When ordered Hg₀.₇₅Cd₀.₂₅Se₀.₅Te₀.₅ (R3m) is calculated with Stillinger-Weber (force field), the V/N is 31 Å³/atom.
When HfPt2Al (Fm-3m) is calculated with BEEF-vdW, the V/N is 17 Å³/atom.
When Nd₂ScNO₃ (I4mm) is calculated with PBEsol, the V/N is 14 Å³/atom.
In the lab, C8H6N2S6 (P21/c) at ambient pressure shows a volume of 13.60 Å³/atom (150 K, diffraction). When C₈H₆N₂S₆ (P2₁/c) (at 1 GPa) is calculated with PET-OMat-S+D3(BJ) (machine-learned potential), the V/N is 12 Å³/atom.
Experiment gives In2O3 (R-3c) a volume of 12.61 Å³/atom (diffraction). We ran HSE06 on In2O3 (Cmc21) and found that its V/N is 20 Å³/atom.
When the yttrium cobalt aluminum boride Y₂Co₆Al₃B (P6̄m2) is calculated with MACE-MPA-0 (machine-learned potential), the V/N is 14 Å³/atom.
When Y₄AsSb₂Se (Cmmm) is calculated with PET-OMat-S (machine-learned potential), the V/N is 27 Å³/atom.
We ran PBEsol on the Ag-In-Sn compound Ag₈In₃Sn (R3m) (+3% uniaxial strain along [0001]) and found that its V/N is 20 Å³/atom.
When the lead palladium platinum oxide PbPdPt₂O₆ (Cmmm) is calculated with LDA, the V/N is 12 Å³/atom.
When the titanium niobium boride Ti₃NbB₄ (R3̄m) is calculated with PET-OMat-S (machine-learned potential), the V/N is 12 Å³/atom.
When the cobalt iridium germanide CoIr₂Ge₄ (C2/m) is calculated with SevenNet-l3i5 (machine-learned potential), the V/N is 16 Å³/atom.
Experimentally, C2H5NO2 (P32) at ambient pressure has a volume of 7.79 Å³/atom (173 K, diffraction). We ran rVV10 on γ-glycine (C2H5NO2) (P31) (at 1 GPa) and found that its V/N is 8 Å³/atom.
When W5Ni (Cmmm) is calculated with PBEsol, the V/N is 15 Å³/atom.
When the W-Pt-Cd compound WPt₂Cd (P4/mmm) is calculated with r2SCAN, the V/N is 16 Å³/atom.
We ran r2SCAN on Au7Cu (I4/mmm) and found that its V/N is 17 Å³/atom.
We ran r2SCAN on InB₃NP₃ (Pm) (at 12 GPa) and found that its V/N is 12 Å³/atom.
When the hafnium zirconium platinum antimonide Hf₃Zr₃PtSb₂ (P6̄2m) (-1% biaxial strain in the (0001) plane) is calculated with HSE06, the V/N is 21 Å³/atom.
We ran r2SCAN on the Pt-Ag compound Pt₃Ag₅ (Cmmm) and found that its V/N is 16 Å³/atom.
When the aluminum indium selenide AlInSe₃ (R3m) is calculated with r²SCAN+D3(BJ), the V/N is 25 Å³/atom.
When the Ag-Pd compound Ag₇Pd₂ (I4/mmm) is calculated with PET-OMat-S (machine-learned potential), the V/N is 17 Å³/atom.
We ran MACE-MPA-0 (machine-learned potential) on the lithium tin lead oxide Li₈SnPbO₈ (Amm2) and found that its V/N is 11 Å³/atom.
In experiments on unstrained Zn3P2 (P42/nmc), the volume is 18.59 Å³/atom (diffraction). When alpha-Zn3P2 (P42/nmc) (-2% biaxial strain in the (001) plane) is calculated with r2SCAN, the V/N is 18 Å³/atom.
When the V-Ni compound VNi₅ (C2/m) is calculated with PBEsol, the V/N is 11 Å³/atom.
When C₁₄H₁₆As₂S₆ (P1̄) (at 4 GPa) is calculated with PET-OMat-S+D3(BJ) (machine-learned potential), the V/N is 10 Å³/atom.